Band gap: calculated and measured

### CeSb2 (Cmce)
| source | value | notes |
|---|---|---|
| r2SCAN+rVV10 | 0.00 eV | calculated |
| expt. | 0 eV | a metal, no gap |

### BiOI (P4/nmm)
| source | value | notes |
|---|---|---|
| DFT (PBE) | 1.50 eV | calculated |
| HSE06 hybrid DFT | 2.32 eV | calculated |
| expt. | 1.77 eV | - |

### θ-CuAl2 (I4/mcm)
| source | value | notes |
|---|---|---|
| DFT (PBEsol) | 0.00 eV | calculated |
| HSE06 hybrid DFT | 0.00 eV | calculated |
| r2SCAN meta-GGA | 0.00 eV | calculated |
| DFT (PBE) | 0.00 eV | calculated |
| r2SCAN+rVV10 | 0.00 eV | calculated |
| expt. | 0 eV | Al2Cu type, a metal, no gap |

### CeGa2Al2 (I4/mmm)
| source | value | notes |
|---|---|---|
| DFT (PBEsol) | 0.00 eV | calculated |
| DFT (PBE) | 0.00 eV | calculated |
| PW91 | 0.00 eV | calculated |
| r2SCAN meta-GGA | 0.00 eV | calculated |
| expt. | 0 eV | a metal, no gap |